With GGA-PBE, we obtain for the hafnium zirconium niobium oxide HfZrNb2O8 (space group Pmm2, No. 25) (+0.75% (001) biaxial strain) a strain energy of 1.971 meV atom⁻¹ and a ⟨σ∥⟩ (tension positive) of 4.011 GPa.

With GGA-PBEsol, we obtain for the potassium strontium indium phosphide KSrIn3P4 (space group P-43m, No. 215) a ΔHf of -0.1 eV atom⁻¹.

With GGA-PBE, we obtain for the lanthanum cobalt carbide La2Co17C3 (space group R-3m, No. 166) a V/N of 12 Å^3/atom.

With GGA-PBE, we obtain for Cu2GeSiO6 (space group R3) a magnetic moment per atom of 0.1 μB per atom.

Calculations on the barium calcium molybdenum oxide Ba2CaMoO6 (space group I4/m, No. 87) with PET-OMAD-S+D3(BJ) (machine-learned potential) yield a V/N of 14 Å^3/atom. In the lab, Ba2CaMoO6 (Fm-3m) shows a volume of 14.71 Å³/atom (diffraction).

With HSE06@PBE, we obtain for ZrSSe (space group P3m1, No. 156) a computed VBM–CBM gap of 1.5 eV. Measurements on ZrSSe (P-3m1) find a band gap of 1.46 eV (single crystal, n-type, approximate).

With GLLB-SC, we obtain for MgCd2SSe2 (space group Imm2) (remark: doubtful) a hole effective mass mh* harmonically averaged over directions of 0.434 mₑ.

With GGA-PBEsol, we obtain for the Ni-Cu-Al compound NiCuAl2 (space group P4/mmm, No. 123) (+3.6% (001) biaxial strain) a V/N of 13 Å^3/atom.

Calculations on Ru2CoNi (space group Pmmm) with WC yield a mean density of states in a window of roughly ±0.2 eV centred on EF of 1.306 states/eV per atom, an average Fermi velocity of 3.370 10⁵ m/s, a spin polarization near the Fermi level of -5.23 % and a highest spin moment of any atom of 1.014 Bohr magnetons.

Calculations on the hafnium tin oxide Hf2SnO6 (space group C2, No. 5) with GGA-PBEsol yield an average nearest-neighbor distance at the 4-coordinate Hf site of 1.930 Å.

With GGA-PBE, we obtain for HfSiC2 (space group R3m, No. 160) (remark: doubtful) an average electron effective mass of 0.57 mₑ.

With GGA-PBEsol, we obtain for LaBa2TaO6 (space group C2/m) a V/N of 16 Å^3/atom.

Calculations on BaIrAgIn2 (space group I4mm) (-1% uniaxial strain along [110]) with GGA-PBEsol yield a V/N of 24 Å^3/atom.

Calculations on cubic Ti3Sb with r²SCAN yield a mean density of states in a window of roughly ±0.2 eV centred on EF of 1.596 states/eV per atom.

Calculations on LaAl4 (space group I4/mmm) (on the lattice of SrAl4) with PBE+D3(BJ) yield a mean density of states in a window of roughly ±0.2 eV centred on EF of 0.516 states/eV per atom.

With r²SCAN, we obtain for MgCoO2 (space group Cm) (remark: doubtful: it includes the strain energy of another functional's geometry) a ΔHf of -2.0 eV atom⁻¹.

With GGA-PBE, we obtain for Mg3Cd3SSe5 (space group P3m1, No. 156) a V/N of 28 Å^3/atom.

Calculations on Sc5Al3N8 (space group Pm) with GGA-PBE yield a hole effective mass mh* harmonically averaged over directions of 0.430 mₑ.

With LAK, we obtain for rock-salt TaC (space group Fm-3m, No. 225) (-1.5% [111] uniaxial strain) an electronic DOS g(EF) of 0.295 states/eV per atom and an average Fermi velocity of 10.41 10⁵ m/s.

With GGA-PBE, we obtain for In2GaAlO6 (space group Cm) a computed VBM–CBM gap of 1.6 eV.

With PET-MAD-S 1.6 (machine-learned potential), we obtain for zinc-blende ZnSe a polycrystalline shear modulus in the Voigt-Reuss-Hill approximation of 30.26 GPa, a polycrystalline Young's modulus (Hill) of 77.82 GPa, a single-crystal elastic constant C11 of 86.43 GPa, a single-crystal elastic constant C12 of 47.56 GPa and a single-crystal elastic constant C44 of 40.72 GPa. In the lab, ZnSe (F-43m) shows a shear modulus of 29.1 GPa, a Young's modulus of 67 GPa (zincblende), a C11 of 81 GPa (cubic, 293 K), a C12 of 48.8 GPa (298 K) and a C44 of 39.2 GPa (zinc blende).

With PET-MAD-S 1.6 (machine-learned potential), we obtain for the strontium hafnium bismuth antimonide SrHfBi2Sb4 (space group P4/mmm, No. 123) (+2% (001) biaxial strain) a strain energy of 5.823 meV atom⁻¹ and a ⟨σ∥⟩ (tension positive) of 1.617 GPa.

Calculations on Ge7C (space group R3) with SevenNet-l3i5 (machine-learned potential) yield a polycrystalline shear modulus in the Voigt-Reuss-Hill approximation of 14.49 GPa, a polycrystalline Young's modulus (Hill) of 39.61 GPa, a single-crystal elastic constant C11 of 72.91 GPa, a single-crystal elastic constant C12 of 44.51 GPa, a single-crystal elastic constant C13 of 37.55 GPa and a single-crystal elastic constant C33 of 62.59 GPa.

Calculations on the cadmium tin sulfide Cd3SnS4 (space group Pm-3m, No. 221) with PET-OMAD-S (machine-learned potential) yield a bulk modulus of 74 GPa.